- ordered Zr0.5Ti0.5Te2, atomically thin sheet: WC (remark: doubtful) electronic density of states near the Fermi level (within about 0.2 eV) 0.340 states/eV per atom
- BN (P63/mmc, no. 194), +2% biaxial strain parallel to (0001): GW (G0W0 from PBE) calculated energy band gap 5.04 eV; vs observed: unstrained BN (hexagonal, P63/mmc): band gap 5.8 eV (298 K)
- Mo3S4Te2, sheet, +1.6% uniaxial strain along a shortest lattice vector: PBE0@PBE (remark: doubtful) electron affinity (EA) 2.73 eV
- RbK5I6 (C2/m): PBE+D3(BJ) (remark: without LO-TO splitting) ω_max(Γ) 134 cm⁻¹
- 3R-AgNiO2, uniaxial [11-20] strain of -2.4%: PBE electronic density of states near the Fermi level (within about 0.2 eV) 0.458 states/eV per atom, average band velocity magnitude at EF 2.348 10⁵ m/s, spin polarization P close to the Fermi level 68.14 %, maximum local spin moment 0.691 Bohr magnetons, energy difference ΔE with respect to the unstrained lattice 1.459 meV per atom, uniaxial stress (tension positive) -1.747 GPa; vs observed: unstrained AgNiO2 (2H delafossite, charge-ordered tripled cell, P6322): ordered moment 1.552 μB (for Ni, 4 K, neutron powder diffraction)
- ordered Ga0.75Al0.25P (Pmm2, no. 25), uniaxial [001] strain of -3%: HSE06@PBE calculated minimum direct band gap 2.030 eV
- Cu3Au-type Au3Li: PBEsol (remark: without LO-TO splitting) ω_max(Γ) 304 cm⁻¹
- Mg3Zn5SSe7 (Pm, no. 6), -1.5% biaxial strain parallel to (010): PET-OMat-S (machine-learned potential) volume 23.9 A^3/atom
- AgInCl2 (R-3m, no. 166): PBEsol formation energy from the elements -0.58 eV/atom
- ReTe2 (P-3m1, no. 164): LDA electronic density of states near the Fermi level (within about 0.2 eV) 0.845 states/eV per atom, average band velocity magnitude at EF 2.921 10⁵ m/s, spin polarization P close to the Fermi level 29.57 %, maximum local spin moment 0.826 Bohr magnetons, ΔE relative to 2H 121.2 meV per atom
- Li2Ba2Mg2O5 (P-3m1, no. 164): rigid-ion Morse (force field) isotropic shear modulus μ (Hill approximation) 32.99 GPa, VRH Young's modulus 88.76 GPa, elastic tensor component C11 115.7 GPa, elastic tensor component C12 87.43 GPa, elastic tensor component C13 68.04 GPa, elastic tensor component C33 192.9 GPa
- BaHfIr6Si4 (P6/mmm, no. 191): PET-OMat-S (machine-learned potential) formation energy from the elements -0.59 eV/atom
- Co3AlB6O15 (R3, no. 146): r2SCAN maximum local spin moment 0.000 Bohr magnetons
- hexagonal diamond Si (P63/mmc), +0.5% biaxial strain in the (10-10) plane: PBEsol (remark: without LO-TO splitting) ω_max(Γ) 501 cm⁻¹; vs observed: unstrained Si (4-layer polytype, P63/mmc): highest zone-centre phonon 516 cm⁻¹ (powder, Raman at room temperature)
- Ti3MoAl8 (Amm2, no. 38), uniaxial [100] strain of +1.5%, laterally clamped: PBEsol electronic density of states near the Fermi level (within about 0.4 eV) 0.574 states/eV per atom, energy difference ΔE with respect to the unstrained lattice 1.904 meV per atom, uniaxial stress (tension positive) 3.010 GPa
- TaZrTi2O8 (Cmm2, no. 35): SevenNet-0 (machine-learned potential) wavenumber of the lowest-lying optical phonon at the Brillouin zone centre (negative if imaginary) 82.48 cm⁻¹